Simulation summary

L12 TiPd3 (Pm-3m) by MACE-MPA-0 (machine-learned potential) → cell volume per atom 15.1 A^3/atom [experimental value: volume = 13.94 Å³/atom (diffraction)]
trigonal SrPbSO$_6$ (P312, trigonal) by MACE-MPA-0+D3(BJ) (machine-learned potential) → cell volume per atom 13.6 A^3/atom
zinc-blende MgTe by HSE06 → cell volume per atom 33.7 A^3/atom [experimental value: MgTe (P63mc): volume = 33.00 Å³/atom (diffraction)]
orthorhombic Ca$_2$PdPtGa$_4$Sn$_2$ (Amm2, orthorhombic) by WC → cell volume per atom 21.1 A^3/atom
TiGaSi (Cmcm), at 12 GPa by LDA → cell volume per atom 13.3 A^3/atom
orthorhombic InAlPAs (Pmm2, orthorhombic), (010) in-plane biaxial strain of -2.4% by MACE-MPA-0+D3(BJ) (machine-learned potential) → cell volume per atom 23.4 A^3/atom
MoNi5 (Cmmm) by r2SCAN+SOC → cell volume per atom 11.2 A^3/atom
monoclinic BaCa$_3$Zn$_4$Ge$_4$ (C2/m, monoclinic), uniaxial [001] strain of -0.8% by PBEsol → cell volume per atom 22.4 A^3/atom
hexagonal BaNiZn (P-6m2, hexagonal) by SG4 → cell volume per atom 23.7 A^3/atom
tetragonal Nb$_2$Mn (I4/mcm, tetragonal) by OFR2 (remark: doubtful) → cell volume per atom 15.8 A^3/atom
monoclinic AuPbCl$_3$ (Pm, monoclinic) by r2SCAN → cell volume per atom 32.5 A^3/atom
rhombohedral In$_4$NP$_2$As (R3m, rhombohedral), at 6 gigapascals by GFN1-xTB (tight binding) → cell volume per atom 22.5 A^3/atom